## BaCrO4Sr (space group P21/m)
DFT-r2SCAN results
maximum atom-resolved spin moment: 1.556 Bohr magnetons

## GdS2Tl (space group R-3m)
AM05+U results
maximum atom-resolved spin moment: 6.882 Bohr magnetons

## CoAs2O6 (space group P-31m)
EV93 results
remark: not the ground state
maximum atom-resolved spin moment: 2.691 Bohr magnetons
observed: ordered moment = 2.66 μB (for Co, low-temperature neutron powder diffraction)

## Ba2O2RuSe2 (space group C2/m)
AM05 results
maximum atom-resolved spin moment: 1.386 Bohr magnetons

## LiMnAsO5 (space group P-1), neutral Li vacancy, 32-atom cell
mBEEF results
remark: doubtful
maximum atom-resolved spin moment: 2.687 Bohr magnetons

## Hf2CrN3 (space group I4/mmm), (001) surface, 13.1 Å film
HSEsol results
maximum atom-resolved spin moment: 3.044 Bohr magnetons

## rhombohedral LaAlO3 (space group R-3c), W substituting for Al, 1 in 8
DFT-HSE06 results
remark: doubtful: differences from other cells or methods may come from unequal k-meshes, smearings or other settings
maximum atom-resolved spin moment: 1.498 Bohr magnetons

## RbMoPO5Cl (space group P4/nmm), (100) surface, 9.7 Å film
DFT-r2SCAN results
maximum atom-resolved spin moment: 0.882 Bohr magnetons

## clinopyroxene CaFeGe2O6(001), 5.2 Å film
DFT-HSE06 results
maximum atom-resolved spin moment: 3.537 Bohr magnetons

## CsVSe2 (space group C2/c), (001) surface, 10.6 Å film
DFT-r2SCAN results
maximum atom-resolved spin moment: 1.944 Bohr magnetons

## H3NaO2 (space group Pbca), neutral H vacancy (V_{H}) (site 3 of 3), 48-atom cell
r²SCAN-L results
remark: doubtful: differences from other cells or methods may come from unequal k-meshes, smearings or other settings
maximum atom-resolved spin moment: 0.468 Bohr magnetons

## K2NiBr5 (space group P4/mmm)
DFT-PBEsol results
remark: doubtful
maximum atom-resolved spin moment: 0.000 Bohr magnetons